DFT results

Task: estimate the G0W0 with spin-orbit coupling result for LuScN2 [R-3m].
Answer: calculated band gap 0.9 eV

Task: estimate the DFT-PBE result for ScRuRhAl [F-43m].
Answer: magnetic moment 0.0 μB per atom

Q: What does DFT-PBE give for Sc2BeC2 [I4/mmm]?
A: The volume is 13 Å³ per atom.

Task: estimate the DFT-HSE06 result for NaSn2BS6 [I-42d].
Answer: calculated band gap 3.0 eV

Q: What does DFT-PBE give for InOF [Fddd]?
A: The shear modulus is 56 GPa and the Young's modulus is 148 GPa.

Task: estimate the DFT-r2SCAN result for CsBiOF2 [Pnma].
Answer: formation energy -2.3 eV per atom

Q: What does DFT-r2SCAN give for Cs2NaTlH6 [Fm-3m]?
A: The magnetic moment is 0.0 μB per atom.

Task: estimate the r²SCAN+U+rVV10 result for Li2Co(PO4)F [Pnma].
Answer: largest atomic moment 2.61 μB, magnetisation 0.00 T and lead of parallel spins over the best other order -5 meV per magnetic atom

In the lab, BeP2O6 (P21/c) shows a volume of 11.51 Å³/atom (diffraction).
Task: estimate the PBE0 result for BeP2O6 [C2].
Answer: volume 11 Å³ per atom

Q: What does DFT-PBE give for K2BaGeS4 [Cc]?
A: The magnetic moment is 0.0 μB per atom.

Task: estimate the DFT-r2SCAN result for Ni5Be4P [C2/m].
Answer: volume 9 Å³ per atom

Task: estimate the DFT-PBE result for Y4Sc2O9 [C2/m].
Answer: volume 13 Å³ per atom

Q: What does DFT-r2SCAN give for ThUOs6B2 [Fm-3m]?
A: The largest atomic moment is 1.20 μB, the magnetisation is 0.04 T, the size of the spin polarisation at Fermi level is 39 % and the lead of parallel spins over the best other order is 58 meV per magnetic atom.

Q: What does DFT-r2SCAN give for CsAu4Sn2 [Cmme]?
A: The formation energy is -0.2 eV per atom.

Q: What does DFT-PBE give for PbS2O7 [C2/c]?
A: The density is 3.60 g/cm³, the energy above competing phases is 1 meV/atom and the cohesive energy is 4.39 eV/atom.

Q: What does r²SCAN with spin-orbit coupling, self-consistent give for Pt2MnAl [P4/mmm]?
A: The self-consistent anisotropy constant K in r2SCAN is -2.24 MJ/m³ and the self-consistent anisotropy energy per magnetic atom in r2SCAN is -0.813 meV.